formula	space group	system	experiment	theory	volume [Å³ per atom]
Ge5SSe2Te2	R3m	-	-	PBEsol	22.6
Pb2SSe	P-4m2	-	-	WC	36.8
TlCoCl3 (thallium cobalt trichloride)	P63/mmc	-	-	PET-OMat-S (machine-learned potential)	25.1
AuZrBeLi	F-43m	-	-	PBEsol	15.0
Al2GaPO7	Cm	-	-	r²SCAN+D4	10.4
Ba2AuP	Fm-3m	+0.75% biaxial strain in the (111) plane	-	PBEsol+D3	29.1
A15 trichromium silicide	-	(110)-plane biaxial strain: -3.6%	unstrained Cr3Si (Pm-3n): volume = 11.81 Å³/atom (diffraction)	PBEsol	10.6
WYMgBaO6	Cm	-	-	MACE-MPA-0 (machine-learned potential)	14.0
MgNb2O6 (magnesium niobate)	C2/m	-	MgNb2O6 (Pbcn): volume = 11.31 Å³/atom (diffraction)	MACE-MPA-0 (machine-learned potential)	13.0
Au2GeSiS4	Fmm2	-	-	SCAN	20.9
Ga2InNAs2	Imm2	-	-	HSE06	20.0
Ga4P3As	P3m1	-	-	PBEsol	20.7
hexagonal lanthana	P-3m1	+1.5% uniaxial deformation along [11-20]	unstrained La2O3 (Ia-3): volume = 18.62 Å³/atom (diffraction)	optB88-vdW	16.6
AgAuMg2Ba	Fmm2	-	-	PBEsol	25.0
Cu2SbTe	P-6m2	-	-	HSE06	20.1
Rb2LiRhBr6	P-3m1	+3% uniaxial strain along [11-20]	-	PBEsol	29.8